Calculated properties

formula & symmetry & case & method & remark & result & experiment \\
\hline
La$_2$Sr & P-3m1, #164 & (10-11) facet, film 9.3 angstroms in thickness & SevenNet-0 (machine-learned potential) & - & specific surface energy 0.2 J m-2 & - \\
ordered SiTe$_{0.25}$S$_{1.75}$ & P1, #1 & - & r2SCAN+D3(BJ) & - & shear modulus (VRH average) 7.21 GPa; VRH Young's modulus 18.63 GPa; Poisson's ratio (Hill) 0.292 & - \\
Ti2NbAl3 & P-3m1 & (10-10) surface, 7.8 Å film & PET-OMAD-S (machine-learned potential) & - & specific surface energy 2.0 J m-2 & - \\
tilasite (MgCaAsO$_4$F) & - & $\mathrm{P_{O}}$ center (3-fold site), 4.17% P doping & HSE06 & - & a-axis lattice constant 6.767 Å; lattice constant b 9.008 Å; lattice constant c 7.192 Å; mean shortest interatomic distance from the doping site 2.185 Å; ΔV$_{atom}$/V$_{atom}$ 2.910 % & - \\
ZrSe$_2$ & Pca2$_1$, #29 & (1 0 0) facet, film 13.3 angstroms in thickness & rev-vdW-DF2 & - & calculated minimum vertical band gap 1.020 eV & bulk ZrSe2 (P-3m1): smallest direct gap = 1.61 eV \\
double perovskite NbLa$_2$LiO$_6$ & - & - & SevenNet-l3i5+D3(BJ) (machine-learned potential) & - & volume 13 Å3/atom & - \\
Cd$_5$PbS$_2$Se$_4$ & Cm, #8 & $\mathrm{V_{Cd}}^{×}$ center (site 2 of 5), 36-atom simulation cell & r2SCAN+rVV10 & - & calculated largest eigenvalue gap in the neighborhood of the Fermi level 1.373 eV; calculated E$_{gap}$ (HOMO-LUMO) 1.373 eV & - \\
Au$_2$Sr$_3$Ba$_2$O$_8$ & Fmm2, #42 & - & SevenNet-l3i5+D3(BJ) (machine-learned potential) & - & volume 16 Å3/atom & - \\
Sn2S3 & - & P substituting for S (2-fold site) in a sheet, 1 in 18 & MS0 & doubtful: it includes the strain energy of another functional's geometry & substitution energy E$_{sub}$ 1.8 eV & - \\
AgSb$_2$F$_{12}$ & P-1, #2 & 2D sheet, 1-layer-thick film & r2SCAN+D3(BJ) & - & average nearest-neighbor distance 1.912 Å; vertical height h between the lowest and highest atoms 7.524 Å; a-axis lattice constant 5.061 Å; lattice constant b 5.431 Å & - \\
Ag$_4$Au & - & (10-11)-cut slab, ~10 Å slab cut parallel to {733} of the cubic parent structure, with In occupying the outermost Ag sites & WC & - & density of electronic states g(E) within roughly 0.2 eV on either side of the Fermi level 0.321 states/eV per atom & - \\
Cs$_2$GeCl$_5$Br & I4mm, #107 & - & r²SCAN & - & formation energy from the elements -1.6 eV/atom & - \\
MoVTaC$_2$ & R3m, #160 & (11-20) facet, film 7.6 angstroms in thickness & r²SCAN & - & work function 3.9 eV & - \\
AlLaO$_3$ & C2/c, #15 & (0 0 1) facet, film 11.3 angstroms in thickness & GGA-PBEsol & - & specific surface energy 0.7 J m-2 & - \\
SnGaZr$_4$N$_2$ & P-6m2, #187 & $\mathrm{V_{Sn}}^{×}$ center, 32-atom simulation cell, with respect to the elemental phases & GGA-PBEsol & doubtful & defect formation energy 2.4 eV & - \\
NiPd$_2$VGe$_2$ & P-4m2, #115 & (0 0 1) facet, film 19.9 angstroms in thickness & optB88-vdW & - & magnetization M 0.4 μ_B/atom & - \\